Simulation summary

When the (110) surface of cerium boride CeB6 [Pm-3m] is calculated with r2SCAN, the work function is 3.55 eV. In experiments on the (110) surface of CeB6 (Pm-3m), the work function is 2.64 eV (single crystal, (110) face, thermionic emission).
When the titanium nitride Ti8N5 [P-4m2] is calculated with r2SCAN, the OH adsorption energy using the regularized-restored SCAN (r²SCAN) functional is -2.18 eV and the r2SCAN adsorption energy of Cl relative to that of OH is -0.52 eV.
When the (111) surface of zirconium iridium nitride Zr4Ir2N [Fd-3m] is calculated with the study of adsorption in HSE06 (starting from r2SCAN's structures), the energy of hydrogen adsorption with the Heyd–Scuseria–Ernzerhof (HSE06) functional is -1.193 eV.
When Bi replacing vanadium in Wadsley–Roth Nb9O25V is calculated with the study of a defect (r2SCAN, against HSE06's band edges), the E_f(defect) at EF = (EV + EC)/2 for the most favorable chemical potentials is 3.13 eV.